First-principles data

Formula & Symmetry & System & Theory & Mean atomic volume [Å^3/atom] & experiment \\
\hline
YCuSi & P6_3/mmc, hexagonal & - & r2SCAN & 19 & volume 18.49 Å³/atom (diffraction) \\
NiAu3O6 & P3121 & - & r²SCAN+U & 17 & - \\
SrSi2 & P6/mmm & - & r2SCAN & 23 & SrSi2 (P4332): volume 23.26 Å³/atom (diffraction) \\
Cs2Ag2Cu2TaVTe8 & P2_1, monoclinic & - & r²SCAN+rVV10 & 33 & - \\
BePdSe2 & P4_2/mmc, tetragonal & - & r2SCAN & 19 & - \\
CdSb2Se2S2 & R-3m, rhombohedral & - & r²SCAN+rVV10 & 24 & - \\
NbVB2C & R3m, rhombohedral & - & PBEsol & 9 & - \\
TiSn5O3 & P2_1, monoclinic & - & r2SCAN & 24 & - \\
Rb3O & P6_3/mcm, hexagonal & - & optB86b-vdW & 49 & - \\
InBi & F-43m & - & r²SCAN+rVV10 & 38 & InBi (P4/nmm): volume 29.88 Å³/atom (diffraction) \\
Tl2GeTe5 & I4/mcm, tetragonal & - & r²SCAN+rVV10 & 33 & - \\
tantalum triselenide & P2_1/m, monoclinic & - & optB86b-vdW & 22 & - \\
NaNbSiO5 & Pna2_1, orthorhombic & - & r2SCAN & 14 & - \\
Ag2Sn2Si3As6 & I-42m & - & r2SCAN & 23 & - \\
PbBi2Te2Se2 & R-3m, rhombohedral & - & HSE06+D3 & 30 & - \\
BeAl2SiN4 & I-4, tetragonal & - & r²SCAN+rVV10 & 9 & - \\
ordered BeSe0.25S0.75 & P-43m, cubic & - & r²SCAN+rVV10 & 15 & - \\
LiCu5AgBe3 & P4mm, tetragonal & - & r2SCAN & 11 & - \\
BaNi2F6 & Pnma, orthorhombic & - & r²SCAN+U & 14 & - \\
Li2BaSiSe4 & I-42m, tetragonal & - & r²SCAN+rVV10 & 25 & - \\
ordered In0.8Ga0.2N & Pna2_1, orthorhombic & - & r²SCAN+rVV10 & 15 & - \\
Hf2MoC3 & P-3m1, trigonal & - & r2SCAN & 12 & - \\
Cu2Pt2O3 & I41/amd & - & r²SCAN+U & 14 & - \\
CaLu3CO3 & I4_132, cubic & - & r2SCAN & 14 & - \\
Pd2Cu2H3 & Cmmm, orthorhombic & - & PBEsol & 9 & - \\
Sr7LaPt2 & R-3m, rhombohedral & - & r2SCAN & 46 & - \\
AlSiSe & R-3m, rhombohedral & - & r²SCAN+D4 & 23 & - \\
MoO2F & P4/mmm & - & r²SCAN+rVV10 & 14 & - \\
Ti2NbCN2 & P-3m1, trigonal & - & r2SCAN & 10 & - \\
Ba2SnSbO6 & P4/mmm, tetragonal & no spin & r2SCAN & 15 & - \\
scheelite-type dysprosium niobate & - & - & r2SCAN & 12 & - \\
ScZr2 & Cmcm, orthorhombic & - & r2SCAN & 24 & - \\